1. zinc-blende Si$_{0.5}$Ge$_{0.5}$: GFN1-xTB (tight binding) (remark: without LO-TO splitting) highest optical phonon frequency at Γ 332 cm-1 [expt.: Si0.5Ge0.5 (diamond-type random alloy, Fd-3m): highest zone-centre phonon 490 cm⁻¹ (film, 300 K, Raman scattering)]
2. InSbTe3 (R3m), +2% uniaxial strain along [11-20]: PBE+D3(BJ) unit-cell parameter a 4.284 Å, c 28.87 Å, D$_{calc}$ 6.645 g/cm³, nearest-neighbor distance averaged over all atoms 2.976 Å, shortest bond length from In to its first coordination sphere 2.911 Å, maximum first-shell bond length around indium 3.135 Å
3. LiZr4N4Cl4 (R-3m), -1.5% biaxial strain in the (0001) plane: LDA (remark: doubtful) mean density of states in a window of roughly ±0.4 eV centred on E$_F$ 0.165 states/eV per atom
4. Eu2HgIn (Fm-3m): r²SCAN mean atomic volume 30 A^3/atom
5. ordered Ge$_{0.4}$Si$_{0.6}$ (Cm, #8): PBE0@PBE calculated band gap E$_g$ 1.6 eV
6. Na$_2$Si$_2$O$_5$ (P4/mmm, #123): GGA-PBEsol calculated min. direct gap 2.494 eV
7. SrPbTi$_2$O$_6$ (P4/mmm, #123), +1.2% (001) biaxial strain: r²SCAN mean atomic volume 12 A^3/atom
8. Ba3SrTe4 (Pm-3m), +2% uniaxial strain along [110], other dimensions held: GGA-PBEsol lowest q = 0 optical phonon frequency ν$_{opt}$ (minus sign if imaginary) 39.73 cm-1, ⟨ε$_∞$⟩ 6.173, direction-averaged n(0) 2.485
9. ordered Mo$_{0.75}$W$_{0.25}$S$_2$, freestanding sheet, biaxial in-plane strain ε = +3.2%: HSE06@PBE ionisation energy 5.9 eV
10. Sr2N (R-3m): r²SCAN mean atomic volume 30 A^3/atom
11. Sc$_4$BN$_5$ (R$\bar{3}$m, #166): GGA-PBE calculated band gap E$_g$ 0.0 eV
12. ordered Ta$_{0.5}$Nb$_{0.5}$N (Pmm2, #25), P = 5 GPa: revPBE mean density of states in a window of roughly ±0.2 eV centred on E$_F$ 0.056 states/eV per atom
13. Si$_2$CGe (P$\bar{4}$m2, #115), -2% (001) biaxial strain: PET-OMAD-S (machine-learned potential) strain-induced change in total energy 6.636 meV/atom, mean biaxial stress (tension positive) -3.528 GPa
14. LaFeSi (P4/nmm, #129), +1% [110] uniaxial strain: GGA-PBEsol (remark: without LO-TO splitting) highest optical phonon frequency at Γ 384 cm-1
15. HfTiS2Se2 (C2): PET-OMat-S (machine-learned potential) G$_{Hill}$ 6.42 GPa, Young's modulus E in the Hill approximation 15.14 GPa, isotropic Poisson ratio (VRH) 0.180, v$_L$ (polycrystal) 2.033 km/s, transverse elastic wave velocity in the polycrystal 1.270 km/s, θ$_D$ from the mean sound velocity 132.3 K
16. ScGe$_2$SbSe$_5$ (P3m1, #156): rev-vdW-DF2 unit-cell parameter a 3.961 Å, c 15.98 Å, D$_{calc}$ 5.406 g/cm³, nearest-neighbor distance averaged over all atoms 2.744 Å